Simulation summary

1. L21 MnFe2Al, Mo_{Fe} defect, 1 in 16: GGA-PBEsol (remark: not the ground state) average DOS within approximately ±0.4 eV of the Fermi level 0.921 states/eV per atom, spin polarization around the Fermi energy 65.85 %, total magnetic moment per cell 14.79 Bohr magnetons, largest single-site spin moment (m_max) 2.094 Bohr magnetons
2. CdCl2 (R-3m, #166), two-dimensional (2D) nanosheet, 3 layers: rev-vdW-DF2 cleavage energy Ecl 0.20 J m-2
3. Fe2O3 (R-3c): GGA-PBEsol mean atomic volume 8.5 A^3/atom [measured: Fe2O3 (C2/c): volume 10.07 Å³/atom (293 K, diffraction)]
4. ordered PdSn0.5Ge0.5 (Pmn21, #31), (100)-oriented surface, 5.4 Å film: GGA-PBEsol (remark: doubtful) average DOS within approximately ±0.2 eV of the Fermi level 0.454 states/eV per atom
5. β-AlGaO3 (C2/m, #12): BLYP (remark: doubtful: it includes the strain energy of another functional's geometry) ΔEf -2.52 eV atom⁻¹
6. FeCo3 (C2/c): MEAM (force field) mean atomic volume 11.3 A^3/atom
7. GeS (R3m, #160), (11-20)-oriented surface, 5.6 Å film: GGA-PBEsol avg. NN distance rNN 2.346 Å, z_max − z_min of the slab's atomic positions 3.563 Å, minimum distance between any two atoms 2.222 Å
8. As4SO2Se3, two-dimensional (2D) nanosheet: LDA (remark: doubtful: it includes the strain energy of another functional's geometry) ΔEf -0.30 eV atom⁻¹
9. ordered In0.8Al0.2P (R3m, #160): rVV10 (remark: doubtful: it includes the strain energy of another functional's geometry) ΔEf -0.28 eV atom⁻¹
10. HfWN2 (P-6m2, #187), (11-20)-oriented surface, 5.8 Å film: revPBE work function 3.62 eV
11. Sr2Bi (I4/mmm, #139), (100)-oriented surface, 5.0 Å film: GGA-PBEsol ionisation energy 2.38 eV
12. CsCl-type RuAl, (110)-oriented surface, 4.2 Å film: GGA-PBEsol work function 4.80 eV
13. zinc-blende AlAs (F-43m), (110) surface, 18.1 Å film: HSEsol E_vac − E_CBM 4.25 eV [measured: AlAs (F-43m): electron affinity 3.5 eV (approximate value)]
14. NaBiSeTe (R3m): GGA-PBE ΔEf -0.63 eV atom⁻¹
15. MoSeTe (C2/m, #12), two-dimensional (2D) nanosheet, 1 layer: optB86b-vdW theoretical smallest direct gap 1.171 eV
16. ordered In0.5Al0.5Sb (P-4m2, #115), under +1% of biaxial strain in the (001) plane: GGA-PBEsol lattice constant a 4.526 Å, c 6.263 Å
17. α-quartz SiO2 (P3121), (10-10) surface, 15.9 Å film: HSE06@PBE theoretical band gap 4.39 eV [measured: bulk SiO2 (quartz, P3121): band gap 9.0 eV (approximate)]
18. CdPbSTe (R3m, #160), (11-20)-oriented surface, 4.2 Å film: LDA (remark: doubtful: it includes the strain energy of another functional's geometry) surface energy σ 0.35 J m-2
19. alpha-ZrNI, two-dimensional (2D) nanosheet, 2 layers: PBE+D3(BJ) ionisation energy 5.80 eV
20. BaFe2PAs (I4mm): revPBE average DOS within approximately ±0.2 eV of the Fermi level 0.562 states/eV per atom
21. RuNiAl2, (110)-oriented slab, about 10 Å thick, with Ti for the outermost Al: GGA-PBEsol work function 4.81 eV
22. ReSi (P213), (001) surface, 7.1 Å film: GGA-PBE (remark: doubtful: it includes the strain energy of another functional's geometry) surface energy σ 2.48 J m-2
23. ordered Ga0.25Al0.75N (Pm, #6): LDA theoretical widest gap in the density of states around EF 3.598 eV, theoretical energy gap between occupied and unoccupied states 3.598 eV [measured: Ga0.25Al0.75N (alloy, wurtzite, P63mc): band gap 5.25 eV (film, 300 K, deep-UV photoluminescence)]
24. CaCuP (P63/mmc, #194): GGA-PBE lattice constant a 4.035 Å, c 7.919 Å, mass per unit volume 4.002 g/cm3, avg. NN distance rNN 2.572 Å, minimum distance between any two atoms 2.330 Å [measured: a = 4.055 Å (X-ray diffraction)]